PBEsol gives perovskite KMgF3 (Pm-3m) (+1.5% uniaxial deformation along [110]) an average volume per atom of 12.8 Å³/atom. Measurements on unstrained KMgF3 (Pm-3m) find a volume of 12.70 Å³/atom (diffraction).
PET-OMAD-S (machine-learned potential) predicts that HfRu3AlN3 (P-6m2) has an average volume per atom of 11.5 Å³/atom.
PBE gives Cs2Ni2Cl3I3 (Cm) (-1% uniaxial deformation along [001]) a computed E_gap of 0.73 eV.
PBE gives ordered Mg0.8Zn0.2S (C2/m) a hole effective mass (harmonic mean over directions) of 0.638 mₑ, a Hill-averaged shear modulus GH of 49.11 GPa, a Young's modulus E in the Hill approximation of 121.4 GPa, a ν_VRH of 0.236 and a longitudinal wave velocity of the polycrystalline aggregate of 6.829 km/s.
PBE gives VSi5C6 (P-4m2) (at p = 5 GPa) an average volume per atom of 10.5 Å³/atom.
PBEsol gives zinc-blende AlAs (F-43m) (remark: without LO-TO splitting) an ω_max(Γ) of 354 cm^-1. Measurements on AlAs (F-43m) find a highest zone-centre phonon of 363 cm⁻¹ (zinc blende, Raman).
revPBE+D3(BJ) predicts that InB3N3As (Pmm2) has a me* of 0.55 mₑ.
PBE gives zinc-blende GaSb an average volume per atom of 30.0 Å³/atom.
r²SCAN predicts that Mg3Zn3S5Se (P3m1) (-2.25% uniaxial deformation along [11-20], cell otherwise fixed) has a computed E_gap of 2.39 eV.
PBE gives MgGaAlO4 (Imma) (ε_biax = -1% in the (001) plane) a me* of 0.32 mₑ.
LDA gives TaPF (P3m1) (-1% uniaxial deformation along [1-100]) a DOS near EF (about ±0.2 eV) of 0.624 states/eV per atom, a ⟨vF⟩ of 3.853 10⁵ m/s, an E_strained − E_unstrained of 0.705 meV per atom and a uniaxial tensile stress (negative in compression) of -1.500 GPa.
PET-OMat-S (machine-learned potential) predicts that Ti2RuAl3 (I-4m2) (ε_biax = -1.2% in the (001) plane) has an average volume per atom of 15.5 Å³/atom.